At the DFT-PBEsol level, AuClRb2 [P4/mmm] shows a low-frequency dielectric constant of 8.4.
At the r2SCAN+D3(BJ)-ATM level, ordered MgZn0.5Cd0.5TiO4 [Imm2] shows an orientationally averaged effective hole mass (harmonic average) of 0.964 m₀.
According to DFT-PBEsol, As2CaCu4 [R-3m] (+4.5% [0001]/[1-100] shear strain) has a density of states within about 0.2 eV of the Fermi energy of 0.218 states/eV per atom, a strain energy Es of 2.638 meV/atom and a shear component of the stress tensor of 1.184 GPa.
At the vdW-DF2 level, Co3CuTi4 [Pmmm] (+3% [100]/[010] shear strain) shows a magnetic moment per atom of 0.23 μB/atom.
At the HSE06+BSE level, lead bismuth oxybromide [I4mm] shows a n(589 nm) with excitonic effects of 2.745.
According to DD-r2SCANH, thallium hexafluorophosphate [R-3m] ((0001) biaxial strain, ε∥ = +1.6%, ε⊥ = 0) has a theoretical Eg of 9.83 eV.
According to DFT-r2SCAN, ScNb2Si [P4/mmm] has a minimum optical phonon frequency ω_min at the Γ point (imaginary modes negative) of 134.7 1/cm.
When ScAgO2 (R-3m) at ambient pressure is measured, the optical gap is 3.8 eV (powder, diffuse reflectance). At the evGW0@r2SCAN level, ScAgO2 [P63/mmc] (at 8 GPa) shows a theoretical Eg of 3.96 eV.
At the LAK level, K2PtTe2 [Immm] shows a theoretical Eg of 1.07 eV.
At the DFT-r2SCAN level, NbScW4 [F-43m] shows an electron-phonon coupling strength λ of 0.205 and an average distance an electron travels between collisions at room temperature of 17.46 nm.
At the mTASK level, MoN2Zn [P63/mmc] shows an orientationally averaged effective hole mass (harmonic average) of 0.757 m₀.
At the DFT-PBEsol level, Ba2LaPt3Sn3 [R32] shows a density of states within about 0.4 eV of the Fermi energy of 0.659 states/eV per atom and a highest zone-center phonon frequency of the computed cell of 181.0 1/cm.
According to HISS, CoNi8 [I4/mmm] has a magnetic moment per atom of 0.93 μB/atom.
At the SevenNet-0 (machine-learned potential) level, H4La4S2SeTe [C2/m] (biaxially strained by +0.75% in the (010) plane) shows a strain energy Es of 0.814 meV/atom and a direction-averaged in-plane stress σip (positive for tension) of 0.895 GPa.
At the DFT (LDA) level, GaLaPt2Ti [I-4m2] shows a density of states within about 0.2 eV of the Fermi energy of 0.935 states/eV per atom.
At the DFT-r2SCAN level, AlCuMg2Se4 [I-42m] (biaxially strained by -3% in the (100) plane) (remark: without LO-TO splitting) shows a highest optical phonon frequency at Γ of 361 1/cm.
According to DFT-HSE06, AsIn4NPSb [I-4] has a volume of 25.0 Å3/atom.
At the PBEsol+DMFT level, LaMoN2 [P4/mmm] shows a highest long-lived on-site d-electron moment in the paramagnetic (PM) phase of 0.155 Bohr magnetons, a maximum instantaneous local moment of a d shell of 1.735 Bohr magnetons and a quasiparticle mass enhancement of 1.148.
According to rVV10, HRhS2 [Pmn21] (biaxially strained by +2% in the (010) plane) (remark: without LO-TO splitting) has a highest optical phonon frequency at Γ of 2498 1/cm.
According to DFT-PBEsol, LiNbPtZn [F-43m] has a theoretical direct band gap of 0.803 eV.
At the HSE06+D3 level, sulfur [P3221] shows a theoretical direct band gap of 3.636 eV.
According to r2SCAN+rVV10, TiMoTe4 [P-6m2] has a unit cell dimension a of 3.641 Å, a unit cell dimension c of 13.97 Å, a density ρ of 6.776 g/cm³ and an average nearest-neighbor distance of 2.751 Å.
In experiments on BaSe3 (P-421m), the thermal conductivity is 1.07 W/(m K) (polycrystal, 295 K, total thermal conductivity of a semiconductor). At the DFT-r2SCAN level, barium triselenide [Cmcm] shows a minimum optical phonon frequency ω_min at the Γ point (imaginary modes negative) of 46.67 1/cm, a κl,avg (300 K) of 0.702 W/mK and a direction-averaged lattice contribution to the thermal conductivity at room temperature with every element isotopically pure of 0.703 W/mK.
When unstrained BiFeO3 (rhombohedrally distorted perovskite, R3c) is measured, the ordered moment is 4.11 μB (single crystal, for Fe). At the AM05 level, rhombohedral BiFeO3 [R3c] (+1% biaxial strain in the (10-10) plane) shows a largest atomic spin magnetic moment of 3.652 Bohr magnetons.
At the PET-OMAD-S (machine-learned potential) level, KLiMgSe2 [I-4m2] shows a VRH shear modulus G of 10.25 GPa, a Young's modulus (Voigt–Reuss–Hill average) of 26.76 GPa, a second-order elastic constant C11 of 57.23 GPa, a second-order elastic constant C12 of 7.16 GPa, a second-order elastic constant C13 of 9.97 GPa and a second-order elastic constant C33 of 39.50 GPa.
According to DFT-HSE06, BaCdCu2P2 [P-3m1] has a minimum optical phonon frequency ω_min at the Γ point (imaginary modes negative) of 77.53 1/cm.
At the HLE17 level, ordered CsAgSe0.5Te0.5 [P4mm] (remark: doubtful) shows an orientationally averaged effective hole mass (harmonic average) of 0.821 m₀.
At the rMS-RPBEl level, NbNi2TiZn2 [P-3m1] shows a theoretical Eg of 0.00 eV.
According to rMGGAC, AlAuBa2O4 [P4/mmm] has a median optical excitation energy of 7.932 eV.
According to PET-OMat-S+D3(BJ) (machine-learned potential), KNaRbSb [F-43m] (remark: without LO-TO splitting) has a highest optical phonon frequency at Γ of 122 1/cm.
At the WC level, AuPt4 [C2/m] shows a density of states within about 0.2 eV of the Fermi energy of 1.450 states/eV per atom.
According to r2SCANh, In6PSb5 [C222] (at 1.5 GPa) has a volume of 32.2 Å3/atom.